DFT results

HSE06 hybrid DFT run on beta-Si3N4, -0.75% uniaxial strain along [11-20] finished: calculated band gap = 5.75 eV [experimental value: unstrained Si3N4 (amorphous): band gap 4.8 eV (photoelectron spectroscopy)]
DFT-LDA run on tetragonal zircon BiVO4 (I41/amd) finished: calculated smallest direct gap = 2.571 eV
PET-OMat-S (machine-learned potential) run on monoclinic Cd2 Hg1 Mg1 Te4 (P2/m) (remark: without LO-TO splitting) finished: top optical phonon = 206 cm⁻¹
BLYP run on AlVGe (P4/nmm) finished: density of states within about 0.2 eV of the Fermi level = 0.772 states/eV per atom
HSE06 hybrid DFT run on tetragonal Ag1 Al3 As2 Te2 (P-4m2), +0.8% biaxial strain in the (100) plane finished: calculated band gap = 1.56 eV
PET-OMat-S (machine-learned potential) run on triclinic Ba4 Ge2 S7 Se1 (P1) (remark: without LO-TO splitting) finished: top optical phonon = 381 cm⁻¹
DFT-LDA run on tetragonal ZrO2 (remark: doubtful: it includes the strain energy of another functional's geometry) finished: energy of formation = -3.85 eV per atom [experimental value: ZrO2 (P21/c): formation enthalpy -1101 kJ/mol (at 298.15 K)]
PET-OMat-S (machine-learned potential) run on cubic Ca1 Sn1 Sr1 (F-43m) finished: volume = 39.7 Å³ per atom [experimental value: Ca1 Sn1 Sr1 (Pnma): volume 35.12 Å³/atom (diffraction)]